Within AM05, AgMgSc4 (P4/mmm) is found to have a mean density of states in a window of roughly ±0.2 eV centred on EF of 1.873 states/eV per atom. Pt2Si (P-62m) was studied in r2SCAN, where its mean density of states in a window of roughly ±0.2 eV centred on EF equals 0.184 states/eV per atom. Bi2SnZn (I-42d) (+0.75% uniaxial strain along [001]) was studied in MS-PBEl, where its mean density of states in a window of roughly ±0.2 eV centred on EF equals 0.107 states/eV per atom. SnCdZn2Pd4 (P4/mmm) was studied in HSE06, where its mean density of states in a window of roughly ±0.2 eV centred on EF equals 0.324 states/eV per atom. Within LDA, CaPdAuP2 (I-4m2) is found to have a mean density of states in a window of roughly ±0.2 eV centred on EF of 0.242 states/eV per atom. Within LDA (VWN), B20 AlPt (P2_13) is found to have a mean density of states in a window of roughly ±0.2 eV centred on EF of 0.209 states/eV per atom. Within LDA, CuRu4MoNb2 (P4/mmm) is found to have a mean density of states in a window of roughly ±0.2 eV centred on EF of 0.625 states/eV per atom. Within HSE12, CuSr2O3 (Immm) is found to have a mean density of states in a window of roughly ±0.2 eV centred on EF of 0.079 states/eV per atom. Cr3Si-type PtV3 (-0.75% uniaxial strain along [110]) was studied in TM, where its mean density of states in a window of roughly ±0.2 eV centred on EF equals 1.422 states/eV per atom. InZnF6 (R-3) (+1.8% shear strain between [0001] and [1-100]) was studied in PBEsol, where its mean density of states in a window of roughly ±0.2 eV centred on EF equals 0.954 states/eV per atom, its energy relative to the unstrained structure equals 0.470 meV atom⁻¹ and its τ_shear equals 0.601 GPa. Within HSE06, Al3N2Sb (P3m1) (on the lattice of Al3N2As) is found to have a mean density of states in a window of roughly ±0.2 eV centred on EF of 0.267 states/eV per atom. W2Zr2C3 (R-3m) was studied in HISS, where its mean density of states in a window of roughly ±0.2 eV centred on EF equals 0.226 states/eV per atom. Within LDA, BiPbPtO6 (P312) (-1.2% biaxial strain in the (0001) plane) is found to have a mean density of states in a window of roughly ±0.2 eV centred on EF of 0.328 states/eV per atom. Within r²SCAN+rVV10, SnSTe (P6_3mc) (+1% uniaxial strain along [1-100]) is found to have a mean density of states in a window of roughly ±0.2 eV centred on EF of 0.188 states/eV per atom. Within LDA, PtNbHfSe6 (P3m1) is found to have a mean density of states in a window of roughly ±0.2 eV centred on EF of 0.323 states/eV per atom. Hf2VMo2 (R-3m) was studied in SCAN+rVV10, where its mean density of states in a window of roughly ±0.2 eV centred on EF equals 1.027 states/eV per atom. Within AM05, Nb3CrC4 (Pm-3m) (+2% biaxial strain in the (001) plane) is found to have a mean density of states in a window of roughly ±0.2 eV centred on EF of 0.371 states/eV per atom, a spin polarization P close to the Fermi level of 2.53 %, a highest spin magnetic moment among all atomic sites of 2.102 μB, an energy relative to the unstrained structure of 18.86 meV atom⁻¹ and a mean in-plane stress σ∥ (positive = tensile) of 13.66 GPa. Within HSE06, CoNi3Cu2 (P3m1) is found to have a mean density of states in a window of roughly ±0.2 eV centred on EF of 0.287 states/eV per atom, a spin polarization P close to the Fermi level of -25.27 % and a highest spin magnetic moment among all atomic sites of 2.075 μB. Al5Rh3Ru2 (P4/mmm) was studied in optB86b-vdW, where its mean density of states in a window of roughly ±0.2 eV centred on EF equals 0.325 states/eV per atom. In experiments on FeLaO3 (orthorhombic perovskite, Pnma), the ordered moment is 4.6 μB (for Fe). rhombohedral FeLaO3 was studied in PBEsol, where its mean density of states in a window of roughly ±0.2 eV centred on EF equals 0.535 states/eV per atom, its spin polarization P close to the Fermi level equals -62.49 % and its highest spin magnetic moment among all atomic sites equals 2.402 μB. Zn4AuPtLa2 (Amm2) was studied in HSE06, where its mean density of states in a window of roughly ±0.2 eV centred on EF equals 0.428 states/eV per atom. Within TPSS, Pt2TaMg (P4/mmm) is found to have a mean density of states in a window of roughly ±0.2 eV centred on EF of 0.372 states/eV per atom and a Fermi-surface average of vF of 6.621 10⁵ m/s. InFe2Re (Fm-3m) was studied in PBEsol, where its mean density of states in a window of roughly ±0.2 eV centred on EF equals 1.184 states/eV per atom, its Fermi-surface average of vF equals 2.022 10⁵ m/s, its spin polarization P close to the Fermi level equals 27.81 %, its arithmetic mean of the Voigt and Reuss shear moduli equals 47.02 GPa, its modulus of elasticity (Hill average) equals 131.2 GPa and its elastic stiffness constant C11 equals 234.1 GPa. TiScN (P3m1) (on the lattice of ScZrN) was studied in r²SCAN-L, where its mean density of states in a window of roughly ±0.2 eV centred on EF equals 0.875 states/eV per atom and its Fermi-surface average of vF equals 2.310 10⁵ m/s. Within LAK, Heusler InPd2Sc (Fm-3m) is found to have a mean density of states in a window of roughly ±0.2 eV centred on EF of 0.497 states/eV per atom and a Fermi-surface average of vF of 6.725 10⁵ m/s. NiMn2Cr (Fm-3m) (+3.6% biaxial strain in the (001) plane) was studied in LDA (remark: doubtful), where its mean density of states in a window of roughly ±0.2 eV centred on EF equals 1.512 states/eV per atom, its Fermi-surface average of vF equals 1.875 10⁵ m/s, its spin polarization P close to the Fermi level equals -28.54 %, its highest spin magnetic moment among all atomic sites equals 1.784 μB, its energy relative to the unstrained structure equals 16.91 meV atom⁻¹ and its mean in-plane stress σ∥ (positive = tensile) equals 7.586 GPa. Sn2Ag (C2/m) was studied in HSE06, where its mean density of states in a window of roughly ±0.2 eV centred on EF equals 0.374 states/eV per atom. Within AM05, InPt5As (P4/mmm) is found to have a mean density of states in a window of roughly ±0.2 eV centred on EF of 0.165 states/eV per atom. Within r2SCAN, MnP-type ZrTe is found to have a mean density of states in a window of roughly ±0.2 eV centred on EF of 0.391 states/eV per atom. Within rSCAN, CaLaSi4 (P-3m1) (on the lattice of SrCaSi4) is found to have a mean density of states in a window of roughly ±0.2 eV centred on EF of 0.332 states/eV per atom. Ag4Zn2Al (Cmmm) was studied in LDA (remark: doubtful), where its mean density of states in a window of roughly ±0.2 eV centred on EF equals 0.338 states/eV per atom. In3AuBa (I4mm) was studied in HISS, where its mean density of states in a window of roughly ±0.2 eV centred on EF equals 0.337 states/eV per atom.